{"compound": "rhombohedral Co3RuSi4", "space_group": "R3, #146", "system": "-3% [1-100] uniaxial strain", "method": "DFT-PBEsol", "lattice parameter c [Å]": 7.869, "crystal density [g cm⁻³]": 7.299, "mean NN distance [Å]": 2.295, "shortest Ru nearest-neighbour distance [Å]": 2.334, "longest Ru bond length in the first coordination shell [Å]": 2.819, "mean transverse normal strain [%]": 0.908}
{"compound": "rhombohedral AsCa3O8P", "space_group": "R3m, #160", "system": "+2% [11-20] uniaxial strain", "method": "DFT-PBEsol", "lattice parameter c [Å]": 18.63, "crystal density [g cm⁻³]": 3.743, "mean NN distance [Å]": 1.774, "shortest O nearest-neighbour distance [Å]": 1.540, "longest O bond length in the first coordination shell [Å]": 1.708, "mean transverse normal strain [%]": -0.525}
{"compound": "RuCoNiSi6", "space_group": "P3m1", "system": "+1.5% biaxial strain in the (10-10) plane", "method": "DFT-PBEsol", "lattice parameter c [Å]": 9.743, "crystal density [g cm⁻³]": 5.282, "mean NN distance [Å]": 2.316, "shortest Si nearest-neighbour distance [Å]": 2.273, "longest Si bond length in the first coordination shell [Å]": 3.037, "relative change in the (10-10) interplanar spacing [%]": -1.785}
{"compound": "shandite-type Ni3Pb2Se2", "space_group": "R-3m, #166", "system": "under biaxial strain of +0.75% in the (10-10) plane", "method": "DFT-PBEsol", "lattice parameter c [Å]": 14.34, "crystal density [g cm⁻³]": 9.680, "mean NN distance [Å]": 2.439, "shortest Ni nearest-neighbour distance [Å]": 2.285, "longest Ni bond length in the first coordination shell [Å]": 2.287, "relative change in the (10-10) interplanar spacing [%]": -0.833, "expt.": "unstrained Ni3Pb2Se2 (R-3m): a = 5.617, c = 14.286 Å (diffraction)"}
{"compound": "tetragonal Ag4Na4SSe2Te", "space_group": "I4mm, #107", "system": "-0.8% [100] uniaxial strain", "method": "DFT (LDA)", "lattice parameter c [Å]": 14.22, "crystal density [g cm⁻³]": 5.674, "mean NN distance [Å]": 2.768, "shortest Ag nearest-neighbour distance [Å]": 2.648, "longest Ag bond length in the first coordination shell [Å]": 3.274, "mean transverse normal strain [%]": 0.277}
{"compound": "rhombohedral InO6ScY2", "space_group": "R3, #146", "system": "under biaxial strain of -2% in the (10-10) plane", "method": "DFT-PBEsol", "lattice parameter c [Å]": 14.25, "crystal density [g cm⁻³]": 5.622, "mean NN distance [Å]": 2.106, "shortest In nearest-neighbour distance [Å]": 2.107, "longest In bond length in the first coordination shell [Å]": 2.274, "relative change in the (10-10) interplanar spacing [%]": 1.845}
{"compound": "TiNiSi2", "space_group": "P4/mmm", "system": "-0.75% biaxial strain in the (010) plane", "method": "DFT-PBEsol", "lattice parameter c [Å]": 3.468, "crystal density [g cm⁻³]": 5.458, "mean NN distance [Å]": 2.555, "shortest Ni nearest-neighbour distance [Å]": 2.555, "longest Ni bond length in the first coordination shell [Å]": 2.672}
{"compound": "NaBiO2", "space_group": "P4mm", "method": "DFT-PBE", "remark": "doubtful", "lattice parameter c [Å]": 3.922}
{"compound": "defect chalcopyrite CdGa2Te4", "system": "under biaxial strain of +1% in the (100) plane", "method": "DFT-PBEsol", "lattice parameter c [Å]": 11.91, "crystal density [g cm⁻³]": 5.707, "mean NN distance [Å]": 2.664, "shortest Cd nearest-neighbour distance [Å]": 2.816, "longest Cd bond length in the first coordination shell [Å]": 2.817, "relative change in the (100) interplanar spacing [%]": -1.003, "expt.": "unstrained CdGa2Te4 (defect chalcopyrite, I-4): a = 6.093, c = 11.81 Å (298 K); unstrained CdGa2Te4 (thiogallate type, I-4): density 5.63 g/cm³ (directly measured density)"}
{"compound": "tetragonal Fe", "space_group": "I4/mmm, #139", "system": "under biaxial strain of -3% in the (100) plane", "method": "DFT-PBE", "lattice parameter c [Å]": 3.570, "crystal density [g cm⁻³]": 9.076, "mean NN distance [Å]": 2.346, "shortest Fe nearest-neighbour distance [Å]": 2.346, "longest Fe bond length in the first coordination shell [Å]": 2.460, "relative change in the (100) interplanar spacing [%]": 0.867, "expt.": "unstrained Fe (Im-3m): density 7800 kg/m³ (purified)"}
{"compound": "trigonal ordered GaTe0.5Se0.5", "space_group": "P3m1, #156", "system": "+1.6% [11-20] uniaxial strain", "method": "PBE+D3(BJ)", "lattice parameter c [Å]": 32.25, "crystal density [g cm⁻³]": 5.241, "mean NN distance [Å]": 2.517, "shortest Ga nearest-neighbour distance [Å]": 2.441, "longest Ga bond length in the first coordination shell [Å]": 2.651, "mean transverse normal strain [%]": -0.396}
{"compound": "rhombohedral FeNi3", "space_group": "R-3m, #166", "system": "under biaxial strain of +1% in the (11-20) plane", "method": "DFT-PBEsol", "lattice parameter c [Å]": 24.42, "crystal density [g cm⁻³]": 8.999, "mean NN distance [Å]": 2.443, "shortest Fe nearest-neighbour distance [Å]": 2.443, "longest Fe bond length in the first coordination shell [Å]": 2.488, "relative change in the (11-20) interplanar spacing [%]": -0.686}
{"compound": "hcp Ru", "space_group": "P63/mmc, #194", "system": "under biaxial strain of -1.6% in the (10-10) plane", "method": "DFT-PBE", "lattice parameter c [Å]": 4.222, "crystal density [g cm⁻³]": 12.46, "mean NN distance [Å]": 2.628, "shortest Ru nearest-neighbour distance [Å]": 2.628, "longest Ru bond length in the first coordination shell [Å]": 2.733, "relative change in the (10-10) interplanar spacing [%]": 1.077, "expt.": "unstrained Ru (hcp, P63/mmc): a = 2.704, c = 4.282 Å (298 K), density 12.37 g/cm³"}
{"compound": "tetragonal CuLa2RuSb4", "space_group": "P-4m2, #115", "system": "under biaxial strain of -0.5% in the (100) plane", "method": "DFT-PBE", "lattice parameter c [Å]": 10.19, "crystal density [g cm⁻³]": 7.607, "mean NN distance [Å]": 2.948, "shortest Sb nearest-neighbour distance [Å]": 2.649, "longest Sb bond length in the first coordination shell [Å]": 3.410, "relative change in the (100) interplanar spacing [%]": 0.501}
{"compound": "tetragonal AsAuLi2Te4", "space_group": "P-42m, #111", "method": "DFT-PBEsol", "remark": "doubtful", "lattice parameter c [Å]": 6.183}
{"compound": "tetragonal Co3Nb2Ru3", "space_group": "P-4m2, #115", "system": "+1% [100] uniaxial strain", "method": "DFT-PBEsol", "lattice parameter c [Å]": 7.384, "crystal density [g cm⁻³]": 10.64, "mean NN distance [Å]": 2.606, "shortest Nb nearest-neighbour distance [Å]": 2.589, "longest Nb bond length in the first coordination shell [Å]": 2.676, "mean transverse normal strain [%]": -0.372}